| Compound | Space group | System | Functional | Remark | Result | measured |
|---|---|---|---|---|---|---|
| LaHf₂Ir₂ | I4/mmm, no. 139 | - | r2SCAN+SOC | - | average volume per atom 22.4 A^3/atom | - |
| MgHg4STe4 | I-4m2 | (100) surface, 4.5 Å film | HSE | - | calculated energy band gap 1.56 eV | - |
| Ba₆S₅Te | C2/m, no. 12 | Bi_Te center, 1 out of 4 | GGA-PBEsol | - | calculated largest E_g near the Fermi energy 0.964 eV; calculated E_LUMO − E_HOMO 0.104 eV | - |
| V₇Pt(100) surface | I4/mmm, no. 139 | film thickness 4.2 Å | MACE-MPA-0 (machine-learned potential) | - | γ_surf 2.27 J m⁻² | - |
| ScZrSnC | P6̄m2, no. 187 | neutral Zr_Sc center, cell size N_atoms = 32 | TM | - | near-Fermi-level density of states (DOS, window half-width ≈ 0.4 eV) 0.338 states/eV per atom | - |
| Rh₂Ge | Pnma, no. 62 | - | PET-OMat-S (machine-learned potential) | - | average volume per atom 14.3 A^3/atom | volume = 13.73 Å³/atom (diffraction) |
| Ta5Nb2C7 | R-3m | Cl substituting for C (site 3 of 4), 14.3% Cl | r²SCAN | - | average distance from the impurity site to the 6 nearest atoms 2.778 Å; relative change in mean atomic volume 9.138 % | - |
| GaAl₅PAs₅ | R3, no. 146 | neutral v_As center (site 2 of 3), 24-atom supercell, referenced to the pure elements | HSE | doubtful: it includes the strain energy of another functional's geometry | defect formation energy 4.30 eV | - |